Simulation summary

When GaTaO₄ [#65] (uniaxial strain ε = +2% along [100]) is calculated with PET-MAD-S 1.6 (machine-learned potential), the average lattice thermal conductivity at 300 K is 15.26 W/m·K and the directionally averaged lattice thermal conductivity at 300 K without isotope scattering is 15.29 W/m·K.

We ran DFT-PBEsol on MgCN₂ [#166] (ε_biax = +2% in the (11-20) plane) (remark: doubtful: two programs disagree under PBEsol) and found that its average lattice thermal conductivity at 300 K is 19.55 W/m·K, its lattice thermal conductivity κL along c at 300 K is 24.42 W/m·K and its directionally averaged lattice thermal conductivity at 300 K without isotope scattering is 20.15 W/m·K.

When WSeS [P-3m1] (4 + 4 superlattice) is calculated with r2SCAN+D3(BJ), the average lattice thermal conductivity at 300 K is 71.28 W/m·K, the lattice thermal conductivity perpendicular to the c axis at 300 K is 106.2 W/m·K and the directionally averaged lattice thermal conductivity at 300 K without isotope scattering is 89.19 W/m·K.

We ran PET-OMat-S (machine-learned potential) on MgCd₂S₃ [#71] and found that its average lattice thermal conductivity at 300 K is 2.058 W/m·K and its directionally averaged lattice thermal conductivity at 300 K without isotope scattering is 2.064 W/m·K.

When BeZnSe₂ [#122] is calculated with PET-MAD-S 1.6 (machine-learned potential), the average lattice thermal conductivity at 300 K is 17.79 W/m·K, the lattice thermal conductivity perpendicular to the c axis at 300 K is 18.04 W/m·K, the lattice thermal conductivity κL along c at 300 K is 17.30 W/m·K and the directionally averaged lattice thermal conductivity at 300 K without isotope scattering is 19.27 W/m·K.

We ran DFT-r2SCAN on BeZnTe₂ [#122] and found that its average lattice thermal conductivity at 300 K is 15.91 W/m·K, its lattice thermal conductivity perpendicular to the c axis at 300 K is 16.21 W/m·K, its lattice thermal conductivity κL along c at 300 K is 15.32 W/m·K and its directionally averaged lattice thermal conductivity at 300 K without isotope scattering is 16.96 W/m·K.

When AlB₂N₃ [#119] (at 6 GPa) is calculated with PET-MAD-S 1.6 (machine-learned potential), the average lattice thermal conductivity at 300 K is 232.7 W/m·K, the lattice thermal conductivity perpendicular to the c axis at 300 K is 269.1 W/m·K and the directionally averaged lattice thermal conductivity at 300 K without isotope scattering is 250.8 W/m·K.

We ran DFT-r2SCAN on Li2HfF6 [P-31m] and found that its average lattice thermal conductivity at 300 K is 3.782 W/m·K, its lattice thermal conductivity perpendicular to the c axis at 300 K is 3.449 W/m·K and its directionally averaged lattice thermal conductivity at 300 K without isotope scattering is 3.788 W/m·K.

We ran PET-OMat-S (machine-learned potential) on Mg3ZnO4 [P3m1] and found that its average lattice thermal conductivity at 300 K is 39.19 W/m·K, its lattice thermal conductivity perpendicular to the c axis at 300 K is 48.10 W/m·K, its lattice thermal conductivity κL along c at 300 K is 21.37 W/m·K and its directionally averaged lattice thermal conductivity at 300 K without isotope scattering is 42.53 W/m·K.

We ran PET-OMat-S (machine-learned potential) on CdCN₂ [#166] and found that its average lattice thermal conductivity at 300 K is 3.949 W/m·K, its lattice thermal conductivity perpendicular to the c axis at 300 K is 3.493 W/m·K, its lattice thermal conductivity κL along c at 300 K is 4.861 W/m·K and its directionally averaged lattice thermal conductivity at 300 K without isotope scattering is 3.967 W/m·K.

Measurements on KMgF3 (Pm-3m) find a thermal conductivity of 10 W/(m K) (295 K). We ran DFT-PBEsol on cubic perovskite KMgF₃ and found that its average lattice thermal conductivity at 300 K is 5.710 W/m·K and its directionally averaged lattice thermal conductivity at 300 K without isotope scattering is 5.756 W/m·K.

We ran PET-OMat-S (machine-learned potential) on GaAlBAs₃ [#156] (at 10 GPa) and found that its average lattice thermal conductivity at 300 K is 17.46 W/m·K, its lattice thermal conductivity perpendicular to the c axis at 300 K is 21.44 W/m·K, its lattice thermal conductivity κL along c at 300 K is 9.506 W/m·K and its directionally averaged lattice thermal conductivity at 300 K without isotope scattering is 17.67 W/m·K.

As measured, unstrained BN (cubic, F-43m) has a thermal conductivity of 6 W/(cm K), or 600 W/(m K) (300 K) and a thermal conductivity of 6 W/(cm K) (polycrystal). When BN [#216] (uniaxial strain ε = -1% along [111]) is calculated with PET-OMat-S+D3(BJ) (machine-learned potential), the average lattice thermal conductivity at 300 K is 841.2 W/m·K, the lattice thermal conductivity perpendicular to the c axis at 300 K is 824.0 W/m·K, the lattice thermal conductivity κL along c at 300 K is 875.6 W/m·K and the directionally averaged lattice thermal conductivity at 300 K without isotope scattering is 1712 W/m·K.

When AuAlSe₂ [#84] is calculated with DFT-r2SCAN (remark: doubtful), the average lattice thermal conductivity at 300 K is 2.602 W/m·K, the lattice thermal conductivity perpendicular to the c axis at 300 K is 1.385 W/m·K, the lattice thermal conductivity κL along c at 300 K is 5.036 W/m·K and the directionally averaged lattice thermal conductivity at 300 K without isotope scattering is 2.625 W/m·K.

Experimentally, GaN (P63mc) has a thermal conductivity of 230 W/(m K) (295 K), a thermal conductivity of 2 W/(cm K) (single crystal, 1e+18 carriers per cm³, in the basal plane, 298 K, n-type, laser flash) and a thermal conductivity of 2 W/(cm K) (single crystal, 1e+18 carriers per cm³, along c, 298 K, n-type, laser flash). We ran PET-OMat-S (machine-learned potential) on wurtzite GaN [#186] and found that its average lattice thermal conductivity at 300 K is 185.5 W/m·K, its lattice thermal conductivity perpendicular to the c axis at 300 K is 189.1 W/m·K, its lattice thermal conductivity κL along c at 300 K is 178.3 W/m·K and its directionally averaged lattice thermal conductivity at 300 K without isotope scattering is 246.2 W/m·K.

In the lab, AlAs (F-43m) shows a thermal conductivity of 91 W/(m K) (300 K, handbook value). We ran DFT-r2SCAN on zinc-blende AlAs [#216] and found that its average lattice thermal conductivity at 300 K is 105.8 W/m·K and its directionally averaged lattice thermal conductivity at 300 K without isotope scattering is 105.8 W/m·K.

We ran DFT-r2SCAN on CsLiCdTe₂ [#119] and found that its average lattice thermal conductivity at 300 K is 0.983 W/m·K, its lattice thermal conductivity perpendicular to the c axis at 300 K is 1.176 W/m·K, its lattice thermal conductivity κL along c at 300 K is 0.596 W/m·K and its directionally averaged lattice thermal conductivity at 300 K without isotope scattering is 0.995 W/m·K.

When wurtzite MgS is calculated with DFT-PBEsol, the average lattice thermal conductivity at 300 K is 29.23 W/m·K, the lattice thermal conductivity perpendicular to the c axis at 300 K is 28.79 W/m·K, the lattice thermal conductivity κL along c at 300 K is 30.11 W/m·K and the directionally averaged lattice thermal conductivity at 300 K without isotope scattering is 30.53 W/m·K.

We ran PET-OMAD-S+D3(BJ) (machine-learned potential) on AgAlO₂ [#194] and found that its average lattice thermal conductivity at 300 K is 48.51 W/m·K, its lattice thermal conductivity perpendicular to the c axis at 300 K is 53.30 W/m·K, its lattice thermal conductivity κL along c at 300 K is 38.93 W/m·K and its directionally averaged lattice thermal conductivity at 300 K without isotope scattering is 49.18 W/m·K.

In experiments on AlSb (F-43m), the thermal conductivity is 0.56 W/(cm K) (zincblende, polycrystal, 300 K, large grain). When AlSb [#216] is calculated with DFT-PBEsol, the average lattice thermal conductivity at 300 K is 41.05 W/m·K and the directionally averaged lattice thermal conductivity at 300 K without isotope scattering is 41.92 W/m·K.

When MgPb₂S₂Se [#139] (at 2 GPa) is calculated with PET-OMAD-S (machine-learned potential), the average lattice thermal conductivity at 300 K is 2.359 W/m·K, the lattice thermal conductivity perpendicular to the c axis at 300 K is 2.523 W/m·K, the lattice thermal conductivity κL along c at 300 K is 2.029 W/m·K and the directionally averaged lattice thermal conductivity at 300 K without isotope scattering is 2.364 W/m·K.

We ran DFT-r2SCAN on Sc3Ga2N5 [R-3m] (remark: doubtful) and found that its average lattice thermal conductivity at 300 K is 8.674 W/m·K, its lattice thermal conductivity κL along c at 300 K is 5.404 W/m·K and its directionally averaged lattice thermal conductivity at 300 K without isotope scattering is 8.723 W/m·K.

As measured, WSe2 (P63/mmc) has a thermal conductivity of 2.2 W/(m K) (along c, 295 K, time-domain thermoreflectance), a thermal conductivity of 40 W/(m K) (in the basal plane, 295 K, time-domain thermoreflectance) and a thermal conductivity of 2.45 W/(m K) (along c, 295 K, time-domain thermoreflectance). When 2H-WSe2 [P63/mmc] is calculated with PET-OMat-S+D3(BJ) (machine-learned potential), the average lattice thermal conductivity at 300 K is 33.35 W/m·K, the lattice thermal conductivity perpendicular to the c axis at 300 K is 48.85 W/m·K, the lattice thermal conductivity κL along c at 300 K is 2.340 W/m·K and the directionally averaged lattice thermal conductivity at 300 K without isotope scattering is 36.36 W/m·K.

In experiments on ThO2 (Fm-3m), the thermal conductivity is 10 W/(m K). We ran PET-MAD-S 1.6 (machine-learned potential) on thorianite (ThO₂) and found that its average lattice thermal conductivity at 300 K is 12.69 W/m·K and its directionally averaged lattice thermal conductivity at 300 K without isotope scattering is 12.70 W/m·K.